{"formula": "foordite SnNb2O6", "case": "on the r2SCAN structure", "xc": "HSE06 with spin-orbit coupling", "theoretical band gap [eV]": 2.50, "experiment": "band gap 2.4 eV"}
{"formula": "tetragonal spinel LiZnNbO4", "sg": "P4322", "xc": "HSE06+D3", "theoretical band gap [eV]": 4.69}
{"formula": "zincite (ZnO)", "case": "on the r2SCAN structure", "xc": "PBE0", "theoretical band gap [eV]": 3.21, "experiment": "band gap 3.35 eV (300 K)"}
{"formula": "orthorhombic Cs2Hg3S4", "sg": "Ibam", "xc": "HSE06, corrected for spin-orbit coupling", "theoretical band gap [eV]": 2.80, "experiment": "band gap 2.81 eV (direct)"}
{"formula": "paraelectric SbSI", "xc": "revPBE+D3", "theoretical band gap [eV]": 1.54, "experiment": "band gap 1.89 eV (paraelectric orthorhombic Pnma, single crystal, 300 K, optical absorption spectroscopy)"}
{"formula": "LiBa4Ga5Se12", "sg": "P-421c", "xc": "HSEsol", "theoretical band gap [eV]": 2.90}
{"formula": "rutile CrO2", "sg": "P42/mnm", "xc": "r2SCAN0", "theoretical band gap [eV]": 0.00}
{"formula": "spinel HgCr2S4", "case": "on the r2SCAN structure", "xc": "G₀W₀@HSE06 with spin-orbit coupling", "theoretical band gap [eV]": 1.41, "experiment": "optical gap 1.4 eV (optical absorption edge)"}
{"formula": "orthorhombic CsSCN", "sg": "Pnma", "xc": "B3LYP", "remark": "it relaxed far from the starting structure", "theoretical band gap [eV]": 5.30}
{"formula": "marcasite-type RuAs2", "sg": "Pnnm", "xc": "RPBE", "theoretical band gap [eV]": 0.46, "experiment": "optical gap 0.8 eV (powder, 295 K, approximate, diffuse reflectance)"}
{"formula": "Fe2(SeO3)3", "sg": "P63/m", "xc": "DFT-HSE06", "theoretical band gap [eV]": 3.65}
{"formula": "monoclinic SrMgF4", "sg": "P21", "xc": "DFT (LDA)", "theoretical band gap [eV]": 6.87}
{"formula": "chernovite (YAsO4)", "xc": "DFT-HSE06", "theoretical band gap [eV]": 6.19}
{"formula": "IrSb3", "sg": "Im-3", "xc": "rev-vdW-DF2", "theoretical band gap [eV]": 0.00}
{"formula": "orthorhombic NaGe3P3", "sg": "Pmc21", "case": "on the r2SCAN structure", "xc": "G₀W₀@PBE", "theoretical band gap [eV]": 1.89, "experiment": "optical gap 2.06 eV (at an unstated temperature, by diffuse reflectance)"}
{"formula": "NaCl-type LaN", "xc": "SCAN", "theoretical band gap [eV]": 0.18}